First-principles data

Calculations on ZrTaV2Se6 (Pmc2_1, No. 26) with r2SCAN+rVV10 yield a V/N of 20.8 Å^3/atom.

Calculations on AgSbO3 (Pn-3, No. 201) with r2SCANh yield a V/N of 13.8 Å^3/atom. In the lab, AgSbO3 (Fd-3m) shows a volume of 13.44 Å³/atom (298 K, diffraction).

Calculations on Cu2MnTiO6 (Ibca, No. 73) with r2SCAN+U yield a V/N of 10.1 Å^3/atom.

With r2SCAN+rVV10, we obtain for CoZnPF (P2_1/c, No. 14) a V/N of 11.9 Å^3/atom.

With r2SCAN+rVV10, we obtain for Sc2Te2S (P-1, No. 2) a V/N of 26.5 Å^3/atom.

Calculations on BiCu(CO3)2 (P2_1, No. 4) with r2SCAN+rVV10 yield a V/N of 12.3 Å^3/atom.

With r²SCAN, we obtain for CaAlSn5 (C2/m, No. 12) a V/N of 31.3 Å^3/atom.

With r2SCAN+rVV10, we obtain for FeCN3H6S2 (C2/m) a V/N of 11.8 Å^3/atom.

With r²SCAN, we obtain for CdBe2O3 (P-421m) a V/N of 9.2 Å^3/atom.

Calculations on Nd2Pd3Sb4 (P21/m) with r2SCAN+rVV10 yield a V/N of 23.2 Å^3/atom.

With r2SCAN+U, we obtain for RuV2O5 (Pmn2_1, No. 31) a V/N of 10.3 Å^3/atom.

Calculations on SnSe7 (I4/mmm) with r2SCAN+rVV10 yield a V/N of 22.8 Å^3/atom.

Calculations on Mg4NiMn3O8 (R-3m, No. 166) with r2SCAN+U yield a V/N of 9.9 Å^3/atom.

Calculations on GdBi3O6 (P-1, No. 2) with r2SCAN+rVV10 yield a V/N of 17.1 Å^3/atom.

Calculations on MgBeSe2 (Pmn2_1, No. 31) with r2SCAN+rVV10 yield a V/N of 18.8 Å^3/atom.

Calculations on Fe3TiN4 (I-42m, No. 121) with r²SCAN yield a V/N of 11.2 Å^3/atom.

With r2SCAN+rVV10, we obtain for CuV2Se4 (Fd-3m) a V/N of 19.8 Å^3/atom.

Calculations on Pb2TiVO6 (I4mm, No. 107) with r2SCAN+rVV10 yield a V/N of 12.9 Å^3/atom.

With r2SCAN+rVV10, we obtain for TaPd2Se4 (Fd-3m, No. 227) a V/N of 21.6 Å^3/atom.

With r²SCAN, we obtain for Hf2Ga2N (P-3m1, No. 164) a V/N of 15.6 Å^3/atom.

With rev-vdW-DF2, we obtain for Hf3Te7 (P-3, No. 147) a V/N of 30.4 Å^3/atom.

With rev-vdW-DF2, we obtain for AlPS4 (P-42c) a V/N of 24.0 Å^3/atom. When AlPS4 (P222) is measured, the volume is 23.99 Å³/atom (diffraction).

Calculations on ZnIn2SiN4 (Pc) with r²SCAN yield a V/N of 12.7 Å^3/atom.

With r2SCAN+U, we obtain for Na3Ni2RuO6 (Fddd) a V/N of 10.4 Å^3/atom.

Calculations on La2BiS (R-3m, No. 166) with r²SCAN yield a V/N of 30.9 Å^3/atom.

With r2SCAN+U+rVV10, we obtain for CoWO3(SeO4) (Pmmn, No. 59) a V/N of 12.9 Å^3/atom.

Calculations on Na2W4O13 (P-1, No. 2) with r²SCAN yield a V/N of 14.2 Å^3/atom.

With r²SCAN, we obtain for La4CuMn3P3O4Te (P4/nmm, No. 129) a V/N of 18.8 Å^3/atom.

With r²SCAN, we obtain for Ba2Cu2Se3 (P42_12, No. 90) a V/N of 30.2 Å^3/atom.

Calculations on Ru7C (P-3m1, No. 164) with r²SCAN yield a V/N of 12.5 Å^3/atom.

With r2SCAN+rVV10, we obtain for γ-P3N5 (no spin) a V/N of 9.2 Å^3/atom. Experimentally, P3N5 (Imm2) has a volume of 9.25 Å³/atom (diffraction).

Calculations on Mg3Si4(BF4)6F16 (P-3, No. 147) with r²SCAN yield a V/N of 13.3 Å^3/atom.